Within PET-OMAD-S (machine-learned potential), NaAgCl₂ [P4/mmm] is found to have an average volume per atom of 20.8 Å^3/atom.
Within PBE+D3(BJ), a sheet of Al₂SeS [R3m] (3 layers) is found to have a cleaving energy of 0.29 J/m².
A (010) slab of MoAl₂ [Cmmm] (18.2 Å film) was studied in LDA, where its E_vac − E_F equals 4.55 eV.
Within HSE06@PBE, a (001) slab of indium monoselenide [Pnnm] (4.1 Å film) is found to have a calculated lowest direct band-gap energy E_dir of 1.920 eV. As measured, bulk InSe (rhombohedral, R3m) has a smallest direct gap of 1.35 eV.
Within PBEsol, Te substituting for Br in Cs3Rb3Cl3IBr2 [Cmm2] (1 in 6) is found to have a cell spin magnetic moment of 1 μB.
Within HSE06@PBE, a sheet of BiSbSeTe2 is found to have a calculated widest DOS gap near the Fermi level E_F of 0.944 eV and a calculated ε(lowest unoccupied) − ε(highest occupied) of 0.944 eV.
Within PBEsol+D3, a (101̄0) slab of wurtzite indium antimonide (15.9 Å film) is found to have an electron affinity χ of 4.14 eV. In the lab, InSb (phase not stated) shows an electron affinity of 4.59 eV (77 K).
The (11-20) surface of Zn2PI [P3m1] (4.0 Å film) was studied in revPBE+D3, where its calculated lowest direct band-gap energy E_dir equals 3.365 eV.
HfNbCN [P3m1] was studied in PBEsol, where its unit cell dimension a equals 3.100 Å and its cell parameter along the c axis equals 5.387 Å.
Within PET-OMat-S (machine-learned potential), Mn₂STe [R3m] is found to have an average volume per atom of 26.4 Å^3/atom.
Within r2SCAN, a (112̄0) slab of Li₄CdP₂ [R3̄m] (4.4 Å film) is found to have a VBM depth below vacuum of 3.92 eV.
Within r2SCAN, the (311) surface of PdAl2 [Fm-3m] (8.9 Å film) is found to have an average nearest-neighbour interatomic distance of 2.497 Å, a z_max − z_min of the slab's atomic positions of 7.675 Å and a shortest interatomic distance of 2.453 Å.
Within PBE, a (010) slab of TiMoGe₂ [P6̄m2] (4.5 Å film) is found to have a surface energy γ of 1.58 J/m².
Li4NH [I41/a] was studied in PET-MAD-S 1.6 (machine-learned potential), where its average volume per atom equals 9.6 Å^3/atom. When Li4NH (I41/a) is measured, the volume is 9.79 Å³/atom (293 K, diffraction).
Within PET-OMat-S (machine-learned potential), a (100) slab of Ga₂NAs [Pmn2₁] (5.4 Å film) is found to have a surface energy γ of 0.62 J/m².
Within r2SCAN+D3(BJ), a sheet of TiPtSe₂Te₂ [Cm] (1 layer) (remark: doubtful) is found to have an electron affinity χ of 4.60 eV.
LaScAlGaO₆ [R3] was studied in PBE (remark: doubtful: it includes the strain energy of another functional's geometry), where its ΔH_mix relative to LaAl₂GaO₆ (R3) and LaSc₂GaO₆ (R3) equals -32.20 meV atom⁻¹.
Neutral interstitial C (Cᵢ) in CaMgGe₂Si₂ [R3m] (24-atom cell) was studied in RPBE, where its DOS within ~0.4 eV of E_F equals 0.164 states/eV per atom.
Within mBJ, a neutral O-site vacancy (VO) (site 2 of 4) in Bi₂TiMoO₈ [C2] (24-atom cell) is found to have a cell spin magnetic moment of 2 μB and a maximum spin magnetic moment on a single atom of 0.805 μB.
Within PBE, a (010) slab of Pb₃HgSeTe₃ [Amm2] (18.2 Å film) is found to have an electron affinity χ of 3.89 eV.
Within PBE+D3(BJ), a sheet of tungsten trisulfide [P4/ncc] (1 layer) is found to have an electron affinity χ of 4.69 eV.
Within r2SCAN, a (110) slab of alpha-tungsten monoboride [I4₁/amd] (6.7 Å film) is found to have a DOS within ~0.4 eV of E_F of 0.412 states/eV per atom.
A (112̄0) slab of CaCd₂P₂ [P3̄m1] (4.3 Å film) was studied in PBE+D3, where its electron affinity χ equals 3.20 eV.
The (100) surface of Cd4ZnS2Se3 [Imm2] (6.2 Å film) was studied in PBEsol, where its average nearest-neighbour interatomic distance equals 2.447 Å, its z_max − z_min of the slab's atomic positions equals 4.666 Å and its shortest interatomic distance equals 2.249 Å.
A (112̄0) slab of CoCu [P6̄m2] (3.7 Å film) was studied in optB86b-vdW, where its net magnetic moment μ equals 0.88 Bohr magnetons per atom.
The (001) surface of scheelite-type SrMoO4 [I41/a] (9.1 Å film) was studied in PBE0@PBE, where its calculated band-gap energy equals 6.24 eV.
Within r2SCAN, a neutral Pd antisite on the Na site (PdNa) in Na₂PdC₂ [P3̄m1] (under -2% of biaxial strain in the (0001) plane (on the ordered crystal's own axes), 30-atom cell) (remark: doubtful) is found to have a cell spin magnetic moment of 1 μB.
Within r2SCAN, Nb₂W₂Al₁₁Zn [Cm] (close pair) is found to have a DOS within ~0.4 eV of E_F of 0.227 states/eV per atom and an E_int of the pair (< 0 for attraction) of 0.184 eV.
Within PBEsol, a (101) slab of EuCo₂As₂ [I4/mmm] (7.4 Å film) is found to have an E_vac − E_F of 4.49 eV.
A (101) slab of L1₀-ordered AuAg (9.6 Å film) was studied in PW91, where its DOS within ~0.2 eV of E_F equals 0.302 states/eV per atom.
Within WC, Li₂TaNbO₆ [R3] is found to have an average volume per atom of 10.6 Å^3/atom.
Nb substituting for Mo in WMoGeSi3 [P4mm] (1 in 4) was studied in r2SCAN, where its DOS within ~0.4 eV of E_F equals 0.178 states/eV per atom.